With PBEsol, we obtain for Ca₂SiO₄ [P2₁/c, #14] ([100] axis strained by -4.5%, remaining dimensions unchanged) (remark: doubtful) a directionally averaged hole effective mass (harmonic mean) of 5.138 mₑ. Calculations on ZnS [P6₃mc, #186] (biaxially strained by +1.5% in the (0001) plane) with Stillinger-Weber (force field) yield an E(ε) − E(0) of 2.516 meV atom⁻¹ and a mean in-plane normal stress in the tension-positive convention of 1.370 GPa. Calculations on w-BN (uniaxial strain ∥ [112̄0]: +1%) with PBEsol yield a calculated VBM–CBM gap of 4.94 eV. Measurements on unstrained BN (phase not stated) find a band gap of 6.4 eV (300 K, indirect). With rSCAN, we obtain for TaP [P6̄m2, #187] (keeping the MoP lattice) a N(E) within ~0.2 eV of E_F of 0.147 states/eV per atom. With PBEsol, we obtain for B2 RbCl (biaxially strained by +1.2% in the (110) plane) a lowest Γ-point phonon frequency excluding acoustic modes (imaginary reported as negative) of 89.63 cm⁻¹, a mean high-frequency relative permittivity of 2.730 and an isotropically averaged refractive index n(λ → ∞) of 1.652. Experiment gives unstrained RbCl (cubic, Fm-3m) a refractive index of 1.493 (at 589 nm, 298 K). Experiment gives unstrained RbCl (phase not stated) an electronic permittivity of 2.19 (4 K). With PBE+D3(BJ), we obtain for MoW₂TiS₈ [P3m1, #156] (uniaxial strain ∥ [112̄0]: -3%) (remark: doubtful: the average over energy may be far from the value at the Fermi level itself, and can even change the other way) a N(E) within ~0.4 eV of E_F of 0.139 states/eV per atom. With SevenNet-l3i5 (machine-learned potential), we obtain for CuSe [F4̄3m, #216] a formation energy from the elements of -0.14 eV atom⁻¹. Experiment gives CuSe (P63/mmc) a formation enthalpy of -39.6 kJ/mol, or -0.205 eV per atom (at 298 K, by calorimetry). Calculations on a 2D slab of SnTiS₄ (uniaxial strain of -1.5% parallel to the shortest primitive vector) with PBE yield a length of lattice vector a of 3.496 angstrom, a lattice constant b of 6.326 angstrom, an average nearest-neighbor distance of 2.480 angstrom, a distance between the outermost atomic planes of 2.921 angstrom, a minimum distance from Ti to its nearest neighbors of 2.445 angstrom and a largest Ti–ligand distance in the first coordination shell of 2.500 angstrom. With rev-vdW-DF2, we obtain for WNbTe₄ [P6̄m2, #187] (uniaxial strain ∥ [11̄00]: +3%) a mean strain normal to the load axis of -0.722 %. Calculations on BaSrHf2O6 [P4/mmm] (+3.6% shear strain between [110] and [001]) with r2SCAN yield a calculated VBM–CBM gap of 4.07 eV. Calculations on CaCu5-type Ni₅La (biaxially strained by +1% in the (0001) plane) with PBEsol yield a magnetization M of 0.20 μB/atom. Calculations on In2GaAs3 [P3m1] (on the lattice of In2GaP3) with PBE yield an elastic constant C44 of 24.02 GPa. Calculations on Mg2SSe [F-43m] with PW91 yield an energy relative to the P4̄m2 ordering of 2.312 meV atom⁻¹. Calculations on Hg₂AsBr [P3m1, #156] with PET-OMAD-S (machine-learned potential) yield a volume per atom of 26.8 Å³ per atom. Calculations on rock-salt NaCl with PBE+D2 yield a mean high-frequency relative permittivity of 2.503, an isotropically averaged refractive index n(λ → ∞) of 1.582 and a linear birefringence (e-ray index minus o-ray index) of 0.000. When it is measured, the electronic permittivity is 2.25 (cubic) and the refractive index is 1.544 (rocksalt, white light). With r2SCAN, we obtain for RuRh [Pm-3m] (remark: doubtful: it includes the strain energy of another functional's geometry) a ΔE (vs. P2/m phase) of 483.9 meV atom⁻¹. With Vashishta (force field), we obtain for 19H-SiC a volume per atom of 10.3 Å³ per atom. Experimentally, it has a volume of 10.34 Å³/atom (diffraction). Calculations on Al₂Ni₂₁B₆ [Fm3̄m, #225] with PBE yield a length of lattice vector a of 10.44 angstrom. With LDA, we obtain for GeSi₃O₈ [Cmmm, #65] a calculated VBM–CBM gap of 3.49 eV. With PBE, we obtain for CrPtO₂ [C2/m, #12] a length of lattice vector a of 4.955 angstrom, a lattice constant b of 2.961 angstrom, a c-axis length of 6.354 angstrom, a density of 10.27 g/cc, an average nearest-neighbor distance of 1.993 angstrom and an interaxial angle β in the conventional cell of 104.4 degrees. Calculations on Ta₂ScYO₈ [P2, #3] with PET-OMat-S (machine-learned potential) yield a volume per atom of 12.5 Å³ per atom. Calculations on Cd₄SSeTe₂ [P3m1, #156] (uniaxial strain ∥ [0001]: -1%) with PBEsol yield a volume per atom of 30.1 Å³ per atom. Calculations on TlGeI3 [P21/m] with PBEsol yield a volume per atom of 37.9 Å³ per atom. With PBEsol, we obtain for Mo₂TaN₃ [P3̄m1, #164] (pressurized to 3 GPa) a volume per atom of 10.1 Å³ per atom.